DFT results

intermetallic LiBaPd in P63/mmc, No. 194 by r²SCAN → E_f -0.36 eV atom⁻¹
nickel silicide (Ni2Si) in P-62m, No. 189 by r²SCAN → mean atomic volume 10.7 A^3/atom; vs experiment: Ni2Si (P63/mmc): volume = 10.51 Å³/atom (diffraction)
threefold vacancy in polar HfO2 at Δμ(O) = −1.5 eV by r2SCAN (Freysoldt) → first-electron lattice relaxation energy E_rel 1.04 eV, effective U 0.528 eV, E_b 0.000 eV
Rb2ZrO3 in Cmc21 by r²SCAN → E_f -2.67 eV atom⁻¹
Ac2(AsO3)(AsO4) in Pm, No. 6 by r²SCAN → mass density 7.29 g cm⁻³, signed distance to the hull of all other phases (positive above) 75 meV/atom, cohesive energy (E_coh) 5.57 eV atom⁻¹
potassium yttrium sulfide (KYS2) in R-3m, No. 166 by evGW0 from r2SCAN → smallest direct gap from eigenvalue self-consistent GW0 5.16 eV
lead iodide (PbI2) in R3m, No. 160 by r2SCAN+rVV10 → E_f -0.69 eV atom⁻¹; vs experiment: PbI2 (trigonal, P-3m1): formation enthalpy = -175.5 kJ/mol (298 K)
675 °C-annealed MoS2 with a WS2 content of 30% and tantalum doping of 10^20.7 cm⁻³ (growth conditions: 800 °C, anion share 0.75, 10^−4 bar hydrogen) by r2SCAN (remark: hydrogen from H2 or its compound with the anion, whichever gives it the lower chemical potential; an upper limit) → log10(compensating charge concentration [cm^-3]) 12
GaSb with Zn impurities at 10^18.77 cm⁻³, grown at 600 °C under conditions corresponding to 0.5 on a scale from anion-poor (0) to anion-rich (1) by r2SCAN (remark: an upper limit) → log10(compensating charge concentration [cm^-3]) 12
barium scandium antimonide (BaSc3Sb) in I4/mmm, No. 139 by r2SCAN+rVV10 (remark: the magnetic order is undecided) → magnetic moment per atom 0.00 μ_B/atom
BaTa2O3(AsO4)2 in R32, No. 155, Va_O⁰ center by PBEsol → ΔM_tot per vacancy 0.00 μ_B
bismuth manganese oxide (Bi2MnO6) in P312, No. 149 by r2SCAN+U → calculated minimum direct band gap 1.59 eV
intermetallic LiAc2Ru in Fm-3m, No. 225 by r²SCAN → mass density 8.61 g cm⁻³, signed distance to the hull of all other phases (positive above) 144 meV/atom, cohesive energy (E_coh) 3.74 eV atom⁻¹, density of states at the Fermi level 0.67 per eV per atom
thallium titanium fluoride (Tl2TiF6) in P-3m1, No. 164 by r²SCAN → magnetic moment per atom 0.00 μ_B/atom
ThNI in P4/nmm, No. 129, (001) facet by band alignment in G0W0 (on r2SCAN's bands) → IP (G0W0) 6.75 eV, EA (G0W0) 2.46 eV
potassium lanthanum beryllium nitride (KLaBe4N4) in I4/mcm, No. 140 by r²SCAN → mean atomic volume 12.6 A^3/atom